formula  symmetry  case  theory  remark  result  experiment
In8P5As3  Pm  -  GFN1-xTB (tight binding)  -  polycrystalline shear modulus in the Voigt-Reuss-Hill approximation 21.24 GPa; E_Hill 57.22 GPa  -
Pb5GeS4Se2  C2/m  -  PBE  doubtful  harmonic average of the effective mass of holes over crystal directions 0.137 m0  -
LaTaO4  P-4m2  at 2.5 GPa  MACE-MPA-0 (machine-learned potential)  -  atomic volume 12.4 Å³/atom  LaTaO4 (Cmc21) at ambient pressure: volume = 13.63 Å³/atom (diffraction)
Pb4SSe3  P4/mmm  -  HSE06  -  theoretical direct band gap 0.607 eV  -
Hf4SSe7  Cm  +2.4% biaxial strain in the (100) plane  rev-vdW-DF2  doubtful  conduction-band effective mass 0.55 m0  -
Ti2N2FBr  -  atomically thin sheet, +1.5% biaxial strain in its plane  HSE06  doubtful  E_vac − E_VBM 7.23 eV  -
Zn2SeTe  R3m  +0.5% biaxial strain in the (0001) plane  PBEsol  -  theoretical direct band gap 0.509 eV  unstrained ZnSe0.5Te0.5 (alloy, F-43m): band gap = 2.3 eV
Zr2GeSiO8  Imm2  -  PBE  -  theoretical direct band gap 2.197 eV  -